Calculations on Cd4CoI10 (No. 82) with PET-OMat, Reuss's bound at 300 K, on a structure that the potential relaxed and DFT didn't yield a Reuss bulk modulus at 300 K by a learned potential of 1.1 GPa.

Calculations on NaMgMn(PO4)2 (No. 8) with r2SCAN+U yield a magnetic moment of 0.0 μB/atom.

With r2SCAN, we obtain for ScPt4Al (No. 123) a magnetic moment of 0.0 μB/atom.

With r2SCAN, we obtain for Li3CrH5 (No. 8) a formation energy of -0.3 eV/atom.

Calculations on Cs2TlRhF6 (No. 225) with r2SCAN yield a density of 5.81 g/cm³ and a cohesive energy of 3.83 eV/atom.

In the lab, BaMn2P2 (ThCr2Si2-type tetragonal, I4/mmm) shows an ordered moment of 4.2 μB (powder, for Mn, neutron diffraction). Calculations on BaMn2P2 (No. 164) with r2SCAN yield a largest atomic moment of 3.91 μB, a magnetisation of 0.00 T and a lead of parallel spins over the best other order of -328.5 meV per magnetic atom.

With r2SCAN, we obtain for CaFeO(BO3) (Ama2) a calculated band gap of 1.5 eV.

With r2SCAN+U, we obtain for CoMn2F6 (C2/c) a magnetic moment of 0.0 μB/atom.

Experimentally, Gd2O3 (Ia-3) has a volume of 15.70 Å³/atom (diffraction). Calculations on Gd2O3 (gadolinia) (No. 62) with r2SCAN yield a volume of 15 Å³/atom.

With r2SCAN+rVV10, we obtain for BiCdO2I (P4mm) a density of 7.02 g/cm³, an energy above competing phases of 20 meV/atom and a cohesive energy of 3.38 eV/atom.

Calculations on CeRh2Al5 (No. 71) with PBE yield a density of 5.54 g/cm³, an energy above competing phases of 87 meV/atom, a cohesive energy of 4.86 eV/atom and a states at Fermi level of 0.87 per eV per atom.

With r2SCAN+rVV10, we obtain for Ac2MgZn3Ge4 (No. 115) a density of 7.50 g/cm³, a cohesive energy of 3.61 eV/atom and a states at Fermi level of 0.347 per eV per atom.

With PBEsol, we obtain for CuZnGa4S8 (No. 1) a density of 3.93 g/cm³ and a states at Fermi level of 0.54 per eV per atom.

Calculations on NaPrMn2O6 (No. 44) with r2SCAN (remark: 4f moments left out) yield a magnetic moment of 0.0 μB/atom.

With r2SCAN, we obtain for Eu2GaSi3 (No. 164) a magnetic moment of 0.0 μB/atom.

Calculations on Li4CuSeO6 (No. 12) with r2SCAN yield a formation energy of -1.6 eV/atom.